- AgF$_{6}$Rb$_{2}$Sc (R-3): HSE06 hybrid DFT calculated band gap E$_{g}$ 5.32 eV
- CSSc$_{2}$(11-20) surface (P6$_{3}$/mmc), 5.1 Å thick: HSE06 hybrid DFT calculated band gap E$_{g}$ 1.18 eV
- PtS$_{2}$Se$_{2}$Ta (Cm), isolated sheet, 3L: DFT-LDA calculated band gap E$_{g}$ 0.00 eV
- S$_{2}$Se$_{6}$Sn$_{3}$Ta (P2/m): HSE06+D3(BJ) calculated band gap E$_{g}$ 0.00 eV
- KRhSe2 (P-3m1): HISS+SOC calculated band gap E$_{g}$ 1.99 eV
- cubic AlCl₆Fr₂K (Fm3̄m), (110) slab, 7.5 Å thick film: GAM calculated band gap E$_{g}$ 4.04 eV
- Cd$_{2}$Hg$_{3}$S$_{5}$TeZn (P1): HSE06 hybrid DFT calculated band gap E$_{g}$ 1.21 eV
- BaO$_{5}$RhSr$_{2}$(100) surface (Immm), 3.8 Å thick: HSE06 hybrid DFT calculated band gap E$_{g}$ 1.56 eV
- AuInLaPd(11-20) surface (R3m), 9.4 Å thick: r2SCAN+SOC calculated band gap E$_{g}$ 0.00 eV
- CsSnF3 (Pnma): HSE06 hybrid DFT (remark: doubtful: this method may have relaxed the cell to another structure than the given one) calculated band gap E$_{g}$ 4.64 eV
- AuCu$_{8}$Ni$_{2}$, (001) thin film, thickness t ≈ 11 Å (ordered-cell indices), Li substitution at the outermost Cu sites: HSE03 calculated band gap E$_{g}$ 0.00 eV
- LiAgBi2ZrO4Se2 (I-4m2): DFT (PBEsol) calculated band gap E$_{g}$ 0.81 eV
- HgMgS$_{2}$(100) surface (Pna2$_{1}$), 10.6 Å thick: HSE06 hybrid DFT calculated band gap E$_{g}$ 2.65 eV
- hafnium(IV) selenide (R-3m), isolated sheet, 2L: HSE06+D3 calculated band gap E$_{g}$ 1.19 eV; vs experiment: bulk HfSe2 (P-3m1): band gap 1.13 eV
- Ga3AlAs4 (Amm2): HSE06 hybrid DFT calculated band gap E$_{g}$ 1.43 eV; vs experiment: Ga0.75Al0.25As (alloy, F-43m): band gap 1.81 eV (film, 300 K, direct, reflectivity)
- Cr$_{5}$V$_{3}$(110) surface (P4/mmm), 6.1 Å thick: HSE06 hybrid DFT calculated band gap E$_{g}$ 0.00 eV
- Na4UO5 (I4/m): HISS+SOC calculated band gap E$_{g}$ 4.81 eV
- Zr4CoPd (P4/mcc), (101) surface, 8.2 Å film: HSE12 calculated band gap E$_{g}$ 0.00 eV
- CaAuAl (P-62m): SOGGA calculated band gap E$_{g}$ 0.00 eV
- F$_{5}$LuSr (C2/c): DFT (PBEsol) calculated band gap E$_{g}$ 6.69 eV
- F$_{6}$RaSn(11-20) surface (R-3), 11.3 Å thick: HSE06 hybrid DFT calculated band gap E$_{g}$ 7.45 eV
- GaAlO3 (P21/m): HSE06 hybrid DFT calculated band gap E$_{g}$ 5.30 eV; vs experiment: GaAlO3 (alloy, R-3c): band gap 6.45 eV (film, XPS energy-loss onset)
- S$_{4}$Te$_{2}$W$_{3}$ (Cm), isolated sheet, 1 ML: HSE06+D3(BJ) calculated band gap E$_{g}$ 2.02 eV
- Cu$_{2}$Ta(11-20) surface (P6/mmm), 4.2 Å thick: r2SCAN meta-GGA calculated band gap E$_{g}$ 0.00 eV